Crystal & Symmetry & System & experiment & Method & Remark & Computed band-gap energy [eV] \\
\hline
Mg2 O3 Zn1 & No. 139 & [110] axis strained uniaxially by -1.2% & - & PBE0 & - & 4.99 \\
O2 Pb1 Zn1 & No. 62 & under 8 GPa & - & DD-r2SCANH & - & 3.04 \\
Al2 Ga1 N3 & No. 156 & biaxially strained by -1% in the (0001) plane & Al2 Ga1 N3 (alloy, P63mc): band gap = 4.87 eV (film, optical transmittance and reflectance) & HSE06 & - & 4.22 \\
Ba2 Bi1 Br1 Ca2 Te2 & No. 139 & - & - & r²SCAN & - & 0.89 \\
Ag2CdPbS2Se2 & Fmm2 & - & - & HSE12+SOC & doubtful & 0.53 \\
Mg3 Se4 Zn1 & No. 166 & - & - & GGA-PBEsol & - & 0.83 \\
β-Bi2Ti4O11 & - & biaxially strained by +1% in the (001) plane & unstrained Bi2Ti4O11 (monoclinic, C2/c): optical gap = 3.24 eV (powder, UV-Vis diffuse reflectance) & AM05 & - & 2.12 \\
Au1 Na3 O1 & No. 221 & under biaxial strain of +3% in the (001) plane, other dimensions fixed & - & BEEF-vdW & - & 1.03 \\